Computed values

Crystal & Space group & Case & Method & Remark & Result & observed \\
\hline
zircon-type LuVO₄ & - & - & revPBE & - & lattice constant a 7.150 Å; length of lattice vector c 6.295 Å & a = 7.026, c = 6.231 Å (zircon) \\
Tl₂Cu₂SnS₄ & Ibam & - & hybrid DFT (HSE06) & - & theoretical smallest direct gap 1.75 eV & - \\
KAg₂SbS₄ & I4̄2m & - & DFT (PBEsol) & - & heat of formation -0.37 eV/atom & - \\
rhombohedral TiF₃ & - & - & HSE06+D3 & - & atomic volume 13.6 Å3/atom & volume 14.53 Å³/atom (diffraction) \\
double perovskite Ba2MgWO6 & Fm-3m & - & r2SCAN+rVV10 & - & energy of cohesion 6.26 eV/atom & - \\
Ni3P & I-4 & - & r2SCAN0 & - & lattice constant a 8.912 Å; length of lattice vector c 4.279 Å & a = 8.95, c = 4.39 Å (Ni3P type) \\
B2 FeAl & - & - & DFT (PBEsol) & - & effective isotropic shear modulus μ 109 GPa; E_iso 275 GPa; isotropic Poisson's ratio 0.260; C11 279 GPa; C12 147 GPa; C13 147 GPa & Young's modulus 263 GPa (ordered bcc) \\
RbBiGeS₄ & P2₁/c & - & RPBE & it relaxed far from the starting structure & heat of formation -0.62 eV/atom & - \\
CeSi & Pnma & - & revPBE+D3 & - & heat of formation -0.66 eV/atom & - \\
BaGd₂ZnO₅ & Pnma & on the r2SCAN+rVV10 structure & hybrid DFT (HSE06) & on the structure from r²SCAN+rVV10 & electronic part of the relative permittivity (εel) 4.12 & - \\
EuPd₂Si₂ & I4/mmm & - & HSEsol & - & atomic volume 17.6 Å3/atom & - \\
perovskite NdScO₃ & - & - & DFT (PBEsol) & - & lattice constant a 5.771 Å; b-axis lattice constant 7.973 Å; length of lattice vector c 5.545 Å & a = 5.777, b = 8.007, c = 5.581 Å (diffraction, on the paper's own axes) \\
ZnBr2 & I41/acd & - & hybrid DFT (HSE06) & it relaxed far from the starting structure & heat of formation -1.07 eV/atom & formation enthalpy -328.65 kJ/mol (298.15 K) \\
scheelite HfGeO₄ & - & - & DFT (r2SCAN) & - & effective isotropic shear modulus μ 104 GPa; E_iso 272 GPa; isotropic Poisson's ratio 0.309; C11 443 GPa; C12 183 GPa; C13 144 GPa & - \\
rock salt CoO & Fm3̄m & - & BLYP & the same as without the splitting, since it is a metal in BLYP & ω_max(Γ) with LO-TO splitting 324 1/cm & zone-centre LO phonon 546 cm⁻¹ \\
EuTiO3 & Pm-3m & - & vdW-DF3-opt2 & - & theoretical Eg 0.00 eV & - \\
skutterudite CeFe₄P₁₂ & - & - & DFT (r2SCAN) & - & K0 172 GPa & bulk modulus 162 GPa (filled skutterudite, high-pressure X-ray diffraction) \\
C15 CaAl₂ & Fd3̄m & - & MS2 & - & lattice constant a 7.969 Å & a = 8.04 Å (C15 (Cu2Mg type), diffraction) \\
beta-Nb₃Br₈ & - & - & optB88-vdW & - & net magnetization 0.00 μB per atom & - \\
Tm2CdS4 & Fd-3m & - & vdW-DF-cx & 4f levels left out & theoretical Eg 1.08 eV & band gap 2.4 eV (spinel) \\
PrAlO₃ & R3̄c & - & revPBE+D3 & - & effective isotropic shear modulus μ 116 GPa; E_iso 289 GPa; isotropic Poisson's ratio 0.246; C11 345 GPa; C12 129 GPa; C13 90.5 GPa & - \\
CaSi2B2O8 & Pnma & - & DFT (r2SCAN) & - & energy of cohesion 6.57 eV/atom & - \\
BiSbTeSe2 & R3m & - & BLYP & it relaxed far from the starting structure & heat of formation -0.26 eV/atom & - \\
MnPS₃ & C2/m & - & optB86b-vdW & - & atomic volume 20.1 Å3/atom & - \\
ZrSi₂ & Cmcm & - & DFT (r2SCAN) & - & atomic volume 16.7 Å3/atom & volume 16.71 Å³/atom (diffraction) \\
α-Mn₂O₃ & Pbca & - & r2SCAN0 & - & lattice constant a 9.366 Å; b-axis lattice constant 9.422 Å; length of lattice vector c 9.328 Å & a = 9.405, b = 9.423, c = 9.416 Å (diffraction, on the paper's own axes) \\
YNiAl & P6̄2m & - & DFT (PBE) & - & atomic volume 18.3 Å3/atom & - \\
Ru2MnGe & Fm-3m & - & r2SCAN+D4 & - & lattice constant a 5.958 Å & a = 5.985 Å (L21, 298 K) \\
K₃SmAs₂S₈ & C2/c & on the r2SCAN+rVV10 structure & LC-ωPBE & 4f levels left out & theoretical Eg 7.88 eV & band gap 2.2 eV (UV/vis/NIR spectroscopy) \\
zero-dimensional perovskite Cs₄PbBr₆ & - & - & DFT (PBEsol) & the highest of several in any direction & ωLO(Γ) 128 1/cm & - \\
wolframite-type MnMoO4 & P2/c & - & r2SCAN+rVV10 & - & lattice constant a 4.715 Å; b-axis lattice constant 5.691 Å; length of lattice vector c 4.932 Å; unit cell parameter beta 90.54 degrees & - \\
bromellite (BeO) & - & - & rVV10 & - & effective isotropic shear modulus μ 155 GPa; E_iso 374 GPa; isotropic Poisson's ratio 0.203; C11 432 GPa; C12 116 GPa; C13 81.2 GPa & shear modulus 161.8 GPa (bromellite, ultrasonic), Young's modulus 310 GPa (ceramic, 98% BeO), Poisson's ratio 0.26 (ceramic, 99.5% BeO), C11 460.6 GPa (single crystal, 300 K), C12 126.5 GPa (wurtzite, single crystal, 298 K, adiabatic), C13 88.48 GPa (single crystal, 300 K) \\